First-principles data

r²SCAN gives TaNi₁₄In intermetallic (P4/mmm, tetragonal) a theoretical VBM–CBM gap of 0.00 eV.
HSE06 gives SrSb₂S₄ (P2₁/c, monoclinic) a theoretical VBM–CBM gap of 2.09 eV.
HSE06 gives RhSF (P2₁/c, monoclinic) a theoretical VBM–CBM gap of 1.59 eV.
HSE06 predicts that lithium strontium bismuth oxide (LiSr₃BiO₆) (C2/c, monoclinic) has a theoretical VBM–CBM gap of 3.68 eV.
HSE06 gives CrBaSbO₆ (P312, trigonal) a theoretical VBM–CBM gap of 2.51 eV.
HSE06 gives Cr₂Tl₂TeSe₆ (C2/m, monoclinic) a theoretical VBM–CBM gap of 0.65 eV.
HSE06 gives ferroelectric Al₃Pb₅F₁₉ a theoretical VBM–CBM gap of 6.56 eV.
HSE06 predicts that lead platinum bromide (PbPtBr₆) (C2/c, monoclinic) has a theoretical VBM–CBM gap of 2.53 eV.
r²SCAN gives yttrium nickel gold silicide (Y₂Ni₃AuSi₄) (P4̄m2, tetragonal) a theoretical VBM–CBM gap of 0.00 eV.
HSE06 gives YbSi₂O₂N₂ (P1, triclinic) a theoretical VBM–CBM gap of 2.29 eV.
HSE06 gives sodium yttrium bromide (Na₃YBr₆) (P2₁/c, monoclinic) a theoretical VBM–CBM gap of 5.54 eV.
HSE06 predicts that gamma-AgMgSb has a theoretical VBM–CBM gap of 0.86 eV. In experiments on AgMgSb (I-4c2), the band gap is 0.16 eV (estimate from experiment).
HSE06 predicts that CsYCdS3 (Cmcm) has a theoretical VBM–CBM gap of 3.77 eV.
r²SCAN gives Ag₄TeF₁₀ (I4/m, tetragonal) a theoretical VBM–CBM gap of 0.00 eV.
r²SCAN gives VW₂Ru₉ intermetallic (P4/mmm, tetragonal) a theoretical VBM–CBM gap of 0.00 eV.
HSE06 gives Cs4CdP2 (R-3m) a theoretical VBM–CBM gap of 1.39 eV.
HSE06 gives Co15O28 (P-1) a theoretical VBM–CBM gap of 2.05 eV.
HSE06 predicts that CaGeTe₂ (P4/mmm, tetragonal) has a theoretical VBM–CBM gap of 1.04 eV.
HSE06 predicts that europium palladium silicide (EuPdSi) (P2₁3, cubic) has a theoretical VBM–CBM gap of 0.00 eV.
HSE06 predicts that Hg2UCl5 (I4/mmm) has a theoretical VBM–CBM gap of 0.00 eV.
HSE06 gives C₁₂H₁₆Cu₃N₁₆O₂ (C2/m, monoclinic) a theoretical VBM–CBM gap of 2.53 eV.
HSE06 gives Ba₃Na₃As₂P (P6̄2m, hexagonal) a theoretical VBM–CBM gap of 1.42 eV.
HSE06 predicts that Fe2InI6Cl2 (P1) has a theoretical VBM–CBM gap of 1.25 eV.
HSE06 gives calcium iron chromium oxide (Ca₄Fe₃CrO₁₀) (P2₁/c, monoclinic) a theoretical VBM–CBM gap of 3.04 eV.